Task: estimate the MGGAC result for TiO (P-62m) (-2.4% biaxial strain in the (10-10) plane).
Answer: density of states within about 0.2 eV of the Fermi energy 0.088 states/eV per atom

Q: What does OFR2 give for Zr2NbCo2 (Immm) (+3.6% biaxial strain in the (001) plane)?
A: The density of states within about 0.2 eV of the Fermi energy is 0.886 states/eV per atom.

Task: estimate the WC result for ZnPd2Cu (Fm-3m) (+1.6% biaxial strain in the (110) plane).
Answer: density of states within about 0.2 eV of the Fermi energy 0.183 states/eV per atom and Fermi velocity averaged over the Fermi surface 9.192 10⁵ m/s

Task: estimate the HSE12s result for Ag2Zn (No. 139) (ε_biax = +2.4% in the (100) plane, all other strains zero).
Answer: density of states within about 0.2 eV of the Fermi energy 0.246 states/eV per atom, Fermi velocity averaged over the Fermi surface 13.38 10⁵ m/s, strain energy Es 9.881 meV/atom and mean biaxial stress (tension positive) 3.638 GPa

Task: estimate the DFT (r2SCAN) result for BaPt2Ga2 (No. 139).
Answer: density of states within about 0.2 eV of the Fermi energy 0.508 states/eV per atom, directionally averaged bare plasma frequency 5.402 eV, Drude plasma frequency for light polarized in the basal plane 6.116 eV, intraband plasma frequency ωp (E ∥ c) 3.570 eV, orientationally averaged ρλ figure of merit 12.49 10⁻¹⁶ Ω m² and in-plane ρλ product 9.793 10⁻¹⁶ Ω m²

Q: What does SOGGA give for AgZrZn2 (No. 123)?
A: The density of states within about 0.2 eV of the Fermi energy is 0.542 states/eV per atom and the Fermi velocity averaged over the Fermi surface is 5.851 10⁵ m/s.

Task: estimate the DFT (r2SCAN) result for L12 Fe3Ge (-2% strain applied along the [111] axis).
Answer: density of states within about 0.2 eV of the Fermi energy 0.397 states/eV per atom, Fermi velocity averaged over the Fermi surface 5.208 10⁵ m/s, near-EF spin polarization 9.70 %, largest atomic spin magnetic moment 2.729 Bohr magnetons, strain energy Es 4.601 meV/atom and uniaxial stress (+ tensile, − compressive) -5.820 GPa
In the lab, unstrained Fe3Ge (Pm-3m) shows an ordered moment of 2.2 μB (for Fe, by magnetisation measurements).

Q: What does r²SCAN+SOC give for ε1-Cu3Ge ((001)-plane biaxial strain: -0.75%)?
A: The density of states within about 0.2 eV of the Fermi energy is 0.269 states/eV per atom, the strain energy Es is 0.849 meV/atom and the mean biaxial stress (tension positive) is -1.338 GPa.

Task: estimate the r²SCAN+rVV10+SOC result for Pb2TiNbO6 (No. 123) (ε_biax = +2% in the (001) plane, all other strains zero).
Answer: density of states within about 0.2 eV of the Fermi energy 0.310 states/eV per atom, strain energy Es 13.96 meV/atom and mean biaxial stress (tension positive) 8.257 GPa

Task: estimate the r²SCAN+rVV10 result for NiB (No. 194).
Answer: density of states within about 0.2 eV of the Fermi energy 0.532 states/eV per atom and Fermi velocity averaged over the Fermi surface 4.059 10⁵ m/s

Q: What does HSEsol give for VCo3 (No. 221)?
A: The density of states within about 0.2 eV of the Fermi energy is 0.302 states/eV per atom and the Fermi velocity averaged over the Fermi surface is 4.717 10⁵ m/s.

Q: What does hybrid DFT (HSE06) give for V3Ru2Ir (No. 12)?
A: The density of states within about 0.2 eV of the Fermi energy is 0.747 states/eV per atom.

Q: What does HISS give for Mn3Co4Ge (No. 139)?
A: The density of states within about 0.2 eV of the Fermi energy is 0.301 states/eV per atom, the near-EF spin polarization is -27.74 % and the largest atomic spin magnetic moment is 4.281 Bohr magnetons.

Q: What does DFT (LDA) give for LaRh2Si2N (No. 139)?
A: The density of states within about 0.2 eV of the Fermi energy is 0.372 states/eV per atom.

Task: estimate the DFT (PBEsol) result for RhPb2 (No. 225).
Answer: density of states within about 0.2 eV of the Fermi energy 0.502 states/eV per atom and Fermi velocity averaged over the Fermi surface 7.444 10⁵ m/s

Q: What does DFT (r2SCAN) give for Ca2In3Sn (No. 8)?
A: The density of states within about 0.2 eV of the Fermi energy is 0.347 states/eV per atom, the directionally averaged bare plasma frequency is 3.571 eV and the orientationally averaged ρλ figure of merit is 26.46 10⁻¹⁶ Ω m².

Q: What does TPSS give for Al4Si (No. 87)?
A: The density of states within about 0.2 eV of the Fermi energy is 0.396 states/eV per atom.

Task: estimate the HSE06+D3(BJ) result for TaS2 (No. 166) ([11-20], [1-100] shear strain component = +2.25%) (remark: doubtful: the k-mesh, or the interpolation on it, may be too coarse).
Answer: density of states within about 0.2 eV of the Fermi energy 0.385 states/eV per atom

Task: estimate the DFT (r2SCAN) result for LaPd2SbAs (No. 63) (in the LaMn2SbAs lattice).
Answer: density of states within about 0.2 eV of the Fermi energy 0.694 states/eV per atom

Q: What does DFT (PBEsol) give for ZrNb2WP4 (No. 25) (in the TaNb2WP4 lattice)?
A: The density of states within about 0.2 eV of the Fermi energy is 0.338 states/eV per atom.

Q: What does r²SCAN+SOC give for AgCu2AuSn2 (No. 107) ([110], [001] shear strain component = +3.6%)?
A: The density of states within about 0.2 eV of the Fermi energy is 0.303 states/eV per atom.

Task: estimate the PBEsol+SOC result for MgPd3Cu2 (P-3m1).
Answer: density of states within about 0.2 eV of the Fermi energy 0.226 states/eV per atom

Q: What does LDA (VWN) give for Ta3Cr (P4/mmm) (on the lattice of Ta3W)?
A: The density of states within about 0.2 eV of the Fermi energy is 1.406 states/eV per atom, the Fermi velocity averaged over the Fermi surface is 4.317 10⁵ m/s and the largest atomic spin magnetic moment is 0.000 Bohr magnetons.

Q: What does DFT (r2SCAN) give for Pd2Ge (No. 139)?
A: The density of states within about 0.2 eV of the Fermi energy is 0.308 states/eV per atom, the Fermi velocity averaged over the Fermi surface is 9.008 10⁵ m/s, the directionally averaged bare plasma frequency is 6.755 eV, the Drude plasma frequency for light polarized in the basal plane is 5.663 eV, the intraband plasma frequency ωp (E ∥ c) is 8.528 eV and the orientationally averaged ρλ figure of merit is 11.24 10⁻¹⁶ Ω m².

Task: estimate the LDA (VWN) result for BaTiAs2 (No. 194) ((0001)-plane biaxial strain: +2.4%).
Answer: density of states within about 0.2 eV of the Fermi energy 0.344 states/eV per atom

Task: estimate the DFT (PBEsol) result for Zr2TaNbGe2 (No. 115).
Answer: density of states within about 0.2 eV of the Fermi energy 0.396 states/eV per atom, polycrystalline shear modulus in the Voigt-Reuss-Hill approximation 52.19 GPa, isotropic Young's modulus in the Voigt–Reuss–Hill (VRH) scheme 141.3 GPa, elastic stiffness coefficient c11 201.8 GPa, elastic stiffness coefficient c12 195.8 GPa and elastic stiffness coefficient c13 81.99 GPa

Task: estimate the rev-vdW-DF2 result for AgLaY (No. 63).
Answer: density of states within about 0.2 eV of the Fermi energy 1.089 states/eV per atom

Q: What does DFT (r2SCAN) give for LaPtZn (P-6m2)?
A: The density of states within about 0.2 eV of the Fermi energy is 0.623 states/eV per atom and the Fermi velocity averaged over the Fermi surface is 4.909 10⁵ m/s.

Q: What does DFT (PBEsol) give for NaMoCl6 (No. 148)?
A: The density of states within about 0.2 eV of the Fermi energy is 0.674 states/eV per atom, the near-EF spin polarization is 99.42 % and the largest atomic spin magnetic moment is 0.730 Bohr magnetons.

Task: estimate the rev-vdW-DF2 result for NiCuSb2 (No. 164) (ε_biax = +2% in the (11-20) plane, all other strains zero).
Answer: density of states within about 0.2 eV of the Fermi energy 0.422 states/eV per atom, Fermi velocity averaged over the Fermi surface 6.760 10⁵ m/s, strain energy Es 10.06 meV/atom and mean biaxial stress (tension positive) 3.667 GPa

Task: estimate the r²SCAN+SOC result for TiAuZnGa (No. 47).
Answer: density of states within about 0.2 eV of the Fermi energy 0.512 states/eV per atom and Fermi velocity averaged over the Fermi surface 4.655 10⁵ m/s

Q: What does hybrid DFT (HSE06) give for YZn3Al4 (No. 123)?
A: The density of states within about 0.2 eV of the Fermi energy is 0.146 states/eV per atom.